Simulation summary

## ordered Sn₀.₅Si₀.₅Pb₃ (Amm2, No. 38)
PET-OMAD-S (machine-learned potential) results
mean atomic volume: 28.0 Å^3/atom

## MgLa3N (Pmmm)
PET-OMat-S (machine-learned potential) results
mean atomic volume: 27.9 Å^3/atom

## InY₃S₆ (Cmc2₁, No. 36), [100] axis strained uniaxially by -0.75%
PBEsol results
mean atomic volume: 22.7 Å^3/atom

## TiO2-II (Pbcn)
r2SCAN results
mean atomic volume: 10.3 Å^3/atom
lab value: TiO2 (P42/mnm): volume = 10.41 Å³/atom (diffraction)

## C₁₂H₁₂N₂Se₂ (P1̄, No. 2)
rVV10 results
mean atomic volume: 10.6 Å^3/atom

## Al₃CoPt₂Hf₃ (P6̄2m, No. 189)
PBEsol results
mean atomic volume: 16.4 Å^3/atom

## ZrVSi2O7 (C2), spins alternating (001) planes
r2SCAN results
mean atomic volume: 11.7 Å^3/atom

## AgCuLa₂Sr₂O₈ (Amm2, No. 38)
PBEsol results
mean atomic volume: 13.6 Å^3/atom

## CoCu₂Sc (P4/mmm, No. 123)
LDA results
mean atomic volume: 12.3 Å^3/atom

## Fe₉PdPt₂ (P4/mmm, No. 123)
PBEsol results
mean atomic volume: 12.4 Å^3/atom

## SiO2 (P6322), -1.6% uniaxial strain along [11-20]
HSE06 results
mean atomic volume: 15.7 Å^3/atom
lab value: unstrained SiO2 (P3221): volume = 12.58 Å³/atom (298 K, diffraction)

## Ni₂HfAs₂ (I4/mmm, No. 139)
PET-OMat-S (machine-learned potential) results
mean atomic volume: 14.9 Å^3/atom

## Mn₄Nb₂GeSi (P4/mmm, No. 123)
HSE06 results
mean atomic volume: 12.8 Å^3/atom

## A15 SnNb₃ (Pm3̄n, No. 223), -1% biaxial strain parallel to (110)
PBEsol results
mean atomic volume: 18.1 Å^3/atom
lab value: unstrained SnNb3 (Pm-3n): volume = 18.64 Å³/atom (diffraction)

## Co₇Zr₄Ge₆ (Im3̄m, No. 229)
r2SCAN results
mean atomic volume: 14.1 Å^3/atom

## Cu₃V (Pm3̄m, No. 221)
HSE06 results
remark: doubtful
mean atomic volume: 13.3 Å^3/atom